Computed values

| Formula | Symmetry | System | Method | Remark | Result | expt. |
|---|---|---|---|---|---|---|
| Lu1 Ta1 Y1 Zr1 | Pmm2, orthorhombic | P = 8 GPa | GGA-PBE | - | N(E) within ~0.2 eV of E_F 0.920 states/eV per atom; average band velocity magnitude at E_F 2.734 10⁵ m/s | - |
| CaCdBr4 | P2/m | - | PBE+D3(BJ) | - | mean bond length between the Br site and its 3 nearest neighbours 2.847 Å | - |
| Cl1 Ni1 P1 Zn1 | I-4m2, tetragonal | - | GGA-PBE | - | volume per atom 17.1 Å3/atom | - |
| B1 Cu1 S2 | I-42d, tetragonal | (001) plane strained biaxially by +1.2% | GGA-PBEsol | - | static relative permittivity 9.7 | - |
| Cu2PbSnSe4 | I-4 | on the lattice of Cu2PbGeSe4 | GGA-PBE | - | average nearest-neighbor distance ⟨d_NN⟩ 2.501 Å; mean bond length between the Sn site and its 4 nearest neighbours 2.606 Å | - |
| H12 O4 P6 Pd1 | C2/m, monoclinic | - | rev-vdW-DF2 | - | ΔE_f -0.44 eV/atom | - |
| Bi1 Ca6 Na2 O12 Sb1 | R-3, rhombohedral | - | GGA-PBE | - | ρ_calc 4.389 g/cm³; average nearest-neighbor distance ⟨d_NN⟩ 2.174 Å; cell parameter a 9.638 Å; cell parameter along the c axis 11.42 Å; mean bond length between the Ca site and its 8 nearest neighbours 2.623 Å | - |
| Ga3PAs2 | Cm | +1.2% uniaxial strain along [001] | PBE+D3(BJ) | - | average electron effective mass 0.05 m_e | - |
| Yb2RbTlS2Se2 | R3m | -3.6% biaxial strain in the (0001) plane | PET-OMat-S (machine-learned potential) | - | volume per atom 26.4 Å3/atom | - |
| O6 Th1 Ti2 | C2/c, monoclinic | - | GGA-PBEsol | - | ΔE_f -3.40 eV/atom | O6 Th1 Ti2 (brannerite, C2/m): formation enthalpy = -3095 kJ/mol, or -3.5642 eV/atom (drop solution calorimetry) |
| WNbSb2 | P-6m2 | - | GGA-PBE | - | volume per atom 20.7 Å3/atom | - |
| C5 Nb3 Ta2 | R-3m, rhombohedral | (0001) plane strained biaxially by -0.5% | PET-OMat-S (machine-learned potential) | - | strain energy E_s 0.878 meV/atom; half-trace of the in-plane stress tensor (compression negative) -2.483 GPa | - |
| Pt1 S2 Se2 Sn1 | - | freestanding sheet, ε_biax = +2.4% in plane | GGA-PBE | - | ionization potential 5.70 eV | - |
| grattarolaite (Fe3PO7) | - | - | r²SCAN | not the ground state | calculated energy gap 1.24 eV | - |
| Ba2NiOsO6 | P-3m1 | - | PBE+U | - | volume per atom 13.8 Å3/atom | volume = 13.36 Å³/atom (diffraction) |
| stannite Cu2MnSnSe4 | I-42m | - | GGA-PBEsol | - | cell parameter a 5.703 Å; cell parameter along the c axis 11.29 Å; ρ_calc 5.575 g/cm³; average nearest-neighbor distance ⟨d_NN⟩ 2.428 Å | a = 5.744, c = 11.423 Å (stannite, 300 K), density = 5.43 g/cm³ (tetragonal, X-ray density) |
| CuZr | Cm | +1.5% biaxial strain in the (010) plane | GGA-PBE | - | maximum distance from Cu to its first-shell neighbors 3.319 Å; lattice strain perpendicular to the (010) planes -1.519 % | - |
| C2 Si1 Ti1 | P63mc, hexagonal | (0001) plane strained biaxially by +2% | HSE | - | calculated energy gap 1.88 eV | - |
| NbVO5 | Cm | +2.4% biaxial strain in the (010) plane, other dimensions held | GGA-PBEsol | doubtful | min. V–1NN distance 1.588 Å | - |
| Heusler Co2MnSi | Fm-3m | +6.75% shear strain between [110] and [001] | AM05 | - | N(E) within ~0.2 eV of E_F 0.326 states/eV per atom; average band velocity magnitude at E_F 4.818 10⁵ m/s; spin polarization near the Fermi level 83.77 %; maximum local spin moment 2.959 μ_B; strain energy E_s 25.82 meV/atom; shear stress 11.42 GPa | unstrained Co2MnSi (L21, Fm-3m): ordered moment = 3.6 μB (for Mn) |
| Ca4 Se1 Te3 | Pm-3m, cubic | - | MACE-MPA-0 (machine-learned potential) | - | volume per atom 31.3 Å3/atom | - |
| ThCr2Si2-type LaPd2As2 | - | (001) plane strained biaxially by +1.5% | r²SCAN | - | lattice strain perpendicular to the (001) planes -1.784 % | - |
| Ni1 Se1 Te1 | P3m1, trigonal | uniaxial strain ε = +2% along [0001] | PW91 | - | volume per atom 20.9 Å3/atom | - |
| As1 Cu3 S1 Se3 | R3m, rhombohedral | cell parameters taken from Cu3TaSe3S | DFT-LDA | - | N(E) within ~0.2 eV of E_F 0.616 states/eV per atom | - |